Simulation summary

With DFT (LDA), we obtain for YNi$_{2}$In (P6$_{3}$/mmc) a near-Fermi-level density of states (DOS, window half-width ≈ 0.2 eV) of 0.659 states/eV per atom.
Calculations on LaCoPtSi$_{2}$ (P4/nmm) (on the lattice of LaIrPtSi2) with r²SCAN+rVV10 yield a total magnetic moment per atom of 0.13 μ_B/atom.
With r²SCAN+D3(BJ), we obtain for C$_{3}$H$_{6}$S (P2$_{1}$/c) an average volume per atom of 9.9 Å³/atom.
Calculations on C$_{6}$H$_{12}$P$_{2}$O$_{8}$ (P$\bar{1}$) with rVV10 yield a bulk elastic modulus of 14 GPa.
Calculations on Ir6Pt (C2/m) with hybrid DFT (HSE06) yield a minimum optical phonon frequency ω$_{min}$ at the Γ point (imaginary modes negative) of 126.6 cm-1.
With DFT (r2SCAN), we obtain for Na$_{2}$LaSbSe$_{4}$ (P2/m) a calculated band-gap energy of 1.32 eV.
Calculations on 3R-LaCuO$_{2}$ with hybrid DFT (HSE06) yield a cell length a of 3.835 Å, a c of 17.04 Å, a calculated density of 5.383 g/cm³, a mean nearest-neighbour (NN) spacing of 1.967 Å, a shortest La nearest-neighbour distance of 2.442 Å and a maximum first-shell bond length around lanthanum of 2.442 Å. Experimentally, it has a = 3.83, c = 17.1 Å (diffraction).
Calculations on MgMn$_{2}$B$_{2}$ (I4/mmm) with DFT (r2SCAN) (remark: doubtful: it relaxed to a cell whose proportions differ from the given one's by over 8%; without LO-TO splitting) yield a maximum zone-center phonon frequency (no LO-TO splitting) of 506 cm-1.
Calculations on anatase TiO$_{2}$ (I4$_{1}$/amd) with WC yield a calculated min. direct gap of 2.427 eV. In experiments on TiO2 (I41/amd), the smallest direct gap is 3.5 eV (anatase).
With DFT (r2SCAN), we obtain for Ta$_{3}$Pd$_{2}$ (I4/mmm) (+1.5% biaxial strain in the (100) plane) a c of 15.72 Å, a calculated density of 14.88 g/cm³, a mean nearest-neighbour (NN) spacing of 2.747 Å, a shortest Pd nearest-neighbour distance of 2.717 Å, a maximum first-shell bond length around palladium of 3.338 Å and a perpendicular strain ε$_{⊥}$ along the (100) normal of -2.275 %.
With DFT (LDA), we obtain for Ta$_{2}$WAl (P4/mmm) an average volume per atom of 16.2 Å³/atom.
Calculations on α-Mg$_{2}$P$_{2}$O$_{7}$ (P2$_{1}$/c) with DFT (r2SCAN) yield an average ε$_{∞}$ of 2.593 and a n$_{avg}$ (long-wavelength limit, mean over directions) of 1.610. In experiments on it, the refractive index is 1.602.